Calculated properties

[MACE-MPA-0 (machine-learned potential)] Al1 Ga3 N4 (Pm), at 5 gigapascals: cell volume per atom = 11.1 Å³ per atom
[DFT (PBE)] Si2 Ta1 Ti1 (Cmmm): cell volume per atom = 15.4 Å³ per atom
[DFT (PBE)] Mo1 O4 W1 (Cmmm), uniaxial strain ∥ [010]: -0.75%: cell volume per atom = 11.1 Å³ per atom
[DFT (PBEsol)] Bi1 Li2 O6 Sb1 (R3), biaxial ε∥ = -1.6%, (0001) plane: cell volume per atom = 11.6 Å³ per atom
[PBE+D3(BJ)] Ga1 S1 Se1 Tl1 (P6̄m2), uniaxial strain ∥ [11̄00]: +2%: cell volume per atom = 26.2 Å³ per atom
[DFT (PBE)] Al3 Ir2 Ti1 (P3̄m1): cell volume per atom = 15.2 Å³ per atom
[DFT (PBEsol)] orthorhombic platinum monosilicide, uniaxial strain ∥ [010]: +2%: cell volume per atom = 15.0 Å³ per atom; vs lab value: unstrained PtSi (Pnma): volume 14.79 Å³/atom (diffraction)
[DFT (LDA)] Co1 Ga2 Ru1 (Fm3̄m): cell volume per atom = 12.3 Å³ per atom
[DFT (PBEsol)] manganese(II) telluride (P6₃/mmc): cell volume per atom = 21.1 Å³ per atom; vs lab value: MnTe (Fm-3m): volume 26.73 Å³/atom (diffraction)
[DFT (PBEsol)] SnPbGe2 (Pmn21), -3% biaxial strain in the (001) plane: cell volume per atom = 29.3 Å³ per atom
[PET-OMat-S (machine-learned potential)] Cs2NaYCl6 (P4/mmm), P4/mmm order with 33% unlike pairs: cell volume per atom = 33.5 Å³ per atom; vs lab value: Cs2NaYCl6 (Fm-3m): volume 30.97 Å³/atom (diffraction)
[PET-MAD-S 1.6 (machine-learned potential)] Al1 Ga1 Ni2 (P4/mmm), biaxial ε∥ = -1%, (110) plane: cell volume per atom = 11.8 Å³ per atom
[MACE-MPA-0 (machine-learned potential)] Co2 Ni1 Pt1 Si4 (Pm): cell volume per atom = 12.7 Å³ per atom
[DFT (PBE)] magnesium tungsten oxide (I4₁/amd): cell volume per atom = 13.2 Å³ per atom; vs lab value: MgWO4 (P2/c): volume 10.98 Å³/atom (diffraction)
[PET-MAD-S 1.6 (machine-learned potential)] WC-type niobium mononitride, uniaxial strain ∥ [0001]: -1%: cell volume per atom = 10.9 Å³ per atom; vs lab value: unstrained NbN (P-6m2): volume 10.44 Å³/atom (diffraction)
[PET-MAD-S 1.6 (machine-learned potential)] niobia (Cmmm): cell volume per atom = 13.8 Å³ per atom; vs lab value: Nb2O5 (C2/c): volume 11.91 Å³/atom (diffraction)
[PET-OMat-S (machine-learned potential)] α-lanthanum(III) sulfide: cell volume per atom = 25.2 Å³ per atom; vs lab value: volume 25.78 Å³/atom (diffraction)
[DFT (r2SCAN)] Au2ZnSiS4 (I-42m), at 6 GPa: cell volume per atom = 19.1 Å³ per atom
[DFT (PBEsol)] O3 Ru1 V1 (R32): cell volume per atom = 9.7 Å³ per atom
[DFT (LDA)] NiSiC (F-43m): cell volume per atom = 10.2 Å³ per atom
[DFT (PBEsol)] Ta1 W1 (Cmmm): cell volume per atom = 16.5 Å³ per atom
[rev-vdW-DF2] tetradymite-type Sb2SeTe2 (R-3m), +1.6% biaxial strain in the (0001) plane: cell volume per atom = 32.1 Å³ per atom; vs lab value: unstrained Sb2SeTe2 (R-3m): volume 30.32 Å³/atom (302 K, diffraction)
[DFT (PBEsol)] CdZnO2 (P3m1): cell volume per atom = 14.0 Å³ per atom
[DFT (PBE)] Ge1 N2 Sn1 (R3̄m): cell volume per atom = 13.3 Å³ per atom
[MEAM (force field)] Co1 Mn1 Ni6 (P4/mmm): cell volume per atom = 11.1 Å³ per atom
[DFT (PBE)] Pt2RuNiSi4 (Pm): cell volume per atom = 14.2 Å³ per atom
[DFT (PBEsol)] As2 Nb1 Sc1 (P6̄m2), at 5 gigapascals: cell volume per atom = 17.9 Å³ per atom
[PET-OMat-S (machine-learned potential)] HfW2TiO8 (Pm), -1% uniaxial strain along [010] (remark: doubtful: it relaxed to a cell whose proportions differ from the given one's by over 8%): cell volume per atom = 12.0 Å³ per atom
[DFT (PBEsol)] Ti3Sn (Pm-3m): cell volume per atom = 17.4 Å³ per atom
[DFT (r2SCAN)] Nb3 Si4 Ta3 (Amm2), biaxial ε∥ = -1.6%, (001) plane: cell volume per atom = 15.5 Å³ per atom
[DFT (PBE)] Al1 Ru3 (Immm): cell volume per atom = 13.8 Å³ per atom
[CHGNet 0.3.0 (machine-learned potential)] Hf1 Se4 Sn1 (Cmmm): cell volume per atom = 27.9 Å³ per atom